{"formula": "TcAgP4", "sg": "C2/m", "xc": "DFT-HSE06", "calculated Eg (direct) [eV]": 0.49}
{"formula": "rhombohedral antimony triiodide", "sg": "R-3", "xc": "DFT-HSE06", "calculated Eg (direct) [eV]": 2.61, "expt.": "band gap 2.2 eV"}
{"formula": "KNa2Sb", "sg": "Fm-3m", "xc": "DFT-HSE06", "calculated Eg (direct) [eV]": 1.39, "crystallographic density Dx [g/cc]": 2.98, "E_compound − E_competing phases [meV/atom]": 1, "expt.": "band gap 1.0 eV"}
{"formula": "Cd6Ga7Nb3O24", "sg": "R-3c", "xc": "DFT-HSE06", "calculated Eg (direct) [eV]": 3.56}
{"formula": "NaSrP", "sg": "P-62m", "xc": "DFT-HSE06", "calculated Eg (direct) [eV]": 2.00, "crystallographic density Dx [g/cc]": 3.10, "E_compound − E_competing phases [meV/atom]": -74}
{"formula": "Na2TiWO6", "sg": "P31c", "xc": "DFT-HSE06", "calculated Eg (direct) [eV]": 5.09, "calculated Eg (with SOC) [eV]": 4.95, "crystallographic density Dx [g/cc]": 5.02, "E_compound − E_competing phases [meV/atom]": 37}
{"formula": "Cs2KAsCl6", "sg": "Fm-3m", "xc": "DFT-HSE06", "calculated Eg (direct) [eV]": 4.32}
{"formula": "CsCuCd2Te3", "sg": "Ama2", "xc": "DFT-HSE06", "calculated Eg (direct) [eV]": 0.95, "calculated Eg (with SOC) [eV]": 0.88}
{"formula": "InHfTaN4", "sg": "Ima2", "xc": "DFT-HSE06", "calculated Eg (direct) [eV]": 1.77}
{"formula": "α-Zr2N2S", "xc": "DFT-HSE06", "calculated Eg (direct) [eV]": 2.59, "crystallographic density Dx [g/cc]": 5.59, "E_compound − E_competing phases [meV/atom]": 13}
{"formula": "AgPaO3", "sg": "R-3c", "xc": "DFT-HSE06", "calculated Eg (direct) [eV]": 4.02}
{"formula": "RbPdTlAs2", "sg": "Cmcm", "xc": "DFT-HSE06", "calculated Eg (direct) [eV]": 0.93}
{"formula": "lithium zinc phosphide", "sg": "P4/nmm", "xc": "DFT-HSE06", "calculated Eg (direct) [eV]": 2.06}
{"formula": "Al2CF2", "sg": "P-3m1", "xc": "DFT-HSE06", "calculated Eg (direct) [eV]": 2.19}
{"formula": "BaCu2Se2", "sg": "I4/mmm", "xc": "DFT-r2SCAN", "calculated Eg (direct) [eV]": 0.70, "expt.": "BaCu2Se2 (Pnma): band gap 1.63 eV (diffuse reflectance)"}
{"formula": "CdAl2SnSb4", "sg": "I-42m", "xc": "DFT-HSE06", "calculated Eg (direct) [eV]": 1.15}